First-principles data

Crystal	Symmetry	Case	Method	Theoretical E_gap [eV]	observed
Al2GaInS6	R3	-	DFT-LDA	1.70	-
AlGaO3	Cm	-	HSE06@PBE	4.97	AlGaO3 (alloy, R-3c): band gap 6.45 eV (film, XPS energy-loss onset)
tetragonal SrTiO3	I4/mcm	-	GW (G0W0 from PBE)	3.57	band gap 3.25 eV (perovskite, single crystal, 8 K, time-gated photoluminescence)
BaHf2O6Sr	Fm-3m	-	LAK	4.49	-
Na2S	P42/mnm	-	PBE0@PBE	3.63	-
GaIn3O6	R3	on the lattice of ScIn3O6	GGA-PBEsol	1.00	-
cubic PTO	-	-	GW (G0W0 from PBEsol)	3.09	-
Pb2Cd2SnTe5	R3m	-0.75% biaxial strain in the (0001) plane	r²SCAN	0.00	-
InGaAl2N4	Cm	+1.2% uniaxial strain along [010]	GGA-PBEsol	1.89	-
CaI2O2Zr	P4mm	at 0.5 GPa	DFT-LDA	0.88	-
HfO2	Pca21	-	GW (G0W0 from PBEsol)	6.12	HfO2 (phase not stated): band gap 5.8 eV (approximate value)
YScInN3	P3m1	-	HSE	2.26	-